{"compound": "TiSn2S3Se3", "space_group": "R3", "system": "sheet, 3 layers", "method": "hybrid DFT (HSE06)", "theoretical smallest direct gap [eV]": 1.118}
{"compound": "Mg2AsI(11-20) surface", "space_group": "R3m", "system": "8.8 Å thick", "method": "LAK", "theoretical smallest direct gap [eV]": 1.967}
{"compound": "In2SeS", "space_group": "P3m1", "method": "revPBE+D3(BJ)", "theoretical smallest direct gap [eV]": 0.583}
{"compound": "β-silicon nitride", "method": "hybrid DFT (HSE06)", "theoretical smallest direct gap [eV]": 6.004, "measured": "Si3N4 (c (cubic), Fd-3m): band gap 4.8 eV"}
{"compound": "B1 lead selenide(0 0 1) surface", "system": "9.2 Å thick", "method": "r²SCAN+rVV10", "theoretical smallest direct gap [eV]": 0.955, "measured": "bulk PbSe (rocksalt, Fm-3m): smallest direct gap 0.29 eV (300 K)"}
{"compound": "SnPtS2Se2", "space_group": "Pm", "system": "free-standing 2D crystal, 3 ML", "method": "hybrid DFT (HSE06)", "theoretical smallest direct gap [eV]": 1.466}
{"compound": "Ga2TeSe", "space_group": "P63mc", "system": "free-standing 2D crystal, 1-layer slab", "method": "HSE06@PBE", "theoretical smallest direct gap [eV]": 1.988, "measured": "GaTe0.5Se0.5 (alloy, monoclinic, C2/m): band gap 1.8 eV (nanostructure, photoluminescence)"}
{"compound": "Li2Sr2CTe", "space_group": "Pmn21", "method": "PBE+D3(BJ)", "theoretical smallest direct gap [eV]": 0.708}
{"compound": "orthorhombic zinc monoantimonide(0 0 1) surface", "system": "8.1 Å thick", "method": "HSE06@PBE", "theoretical smallest direct gap [eV]": 1.178}
{"compound": "InScNP", "space_group": "R3m", "method": "DFT (PBE)", "theoretical smallest direct gap [eV]": 0.769}
{"compound": "Hg3SeTe2", "space_group": "P3m1", "system": "(11-20) surface, 6.8 Å film", "method": "DFT (PBEsol)", "theoretical smallest direct gap [eV]": 0.735}
{"compound": "BiSbTe3", "space_group": "R3m", "system": "sheet, 3 layers", "method": "r²SCAN+D3(BJ)", "theoretical smallest direct gap [eV]": 0.471}
{"compound": "Sn3S2Se4", "space_group": "R3", "system": "free-standing 2D crystal, 2 ML", "method": "HSE06@PBE", "theoretical smallest direct gap [eV]": 1.651}
{"compound": "Ge3C(11-20) surface", "space_group": "P63mc", "system": "7.3 Å thick", "method": "DFT (PBE)", "theoretical smallest direct gap [eV]": 0.193}
{"compound": "2H-aluminum phosphide", "method": "HSE06@PBE", "theoretical smallest direct gap [eV]": 3.225, "measured": "AlP (F-43m): smallest direct gap 3.62 eV (experimental value from Madelung's handbook)"}
{"compound": "antimony telluride", "space_group": "R-3m", "system": "free-standing 2D crystal, 3 ML", "method": "hybrid DFT (HSE06)", "theoretical smallest direct gap [eV]": 0.423}